GGA-PBEsol predicts that Ir1 Pd3 (space group No. 221) has an incompressibility of 250 GPa.
BEEF-vdW predicts that Cr1 Cu3 (space group No. 221) (remark: not the ground state) has an incompressibility of 103 GPa.
PET-MAD-S 1.6 (machine-learned potential) gives Ga7 Y3 (space group No. 65) an incompressibility of 59 GPa.
MACE-MPA-0 (machine-learned potential) gives Nb2 O6 Pb1 (space group No. 15) an incompressibility of 82 GPa.
r²SCAN gives MgMn2NbO6 (space group P1) an incompressibility of 157 GPa.
LDA gives MgSn2Br6 (space group C2/m) an incompressibility of 30 GPa.
PET-OMat-S (machine-learned potential) predicts that Ni1 Pd1 Rh4 Ti2 (space group No. 65) has an incompressibility of 210 GPa.
PET-OMat-S (machine-learned potential) gives Ge1 Mn3 (space group No. 221) an incompressibility of 165 GPa. Experimentally, Ge1 Mn3 (hexagonal kagome, antiferromagnetic, P63/mmc) has a bulk modulus of 65.9 GPa (single crystal, 300 K, resonant ultrasound spectroscopy).
GGA-PBEsol gives Co2 Mg1 (space group No. 227) an incompressibility of 138 GPa.
MACE-MPA-0 (machine-learned potential) gives Fe2Ni5Zn (space group I4/mmm) an incompressibility of 170 GPa.
MACE-MPA-0 (machine-learned potential) predicts that O4 Si1 Ti1 (space group No. 119) has an incompressibility of 207 GPa.
SevenNet-0 (machine-learned potential) gives TaW6Co (space group P4/mmm) an incompressibility of 285 GPa.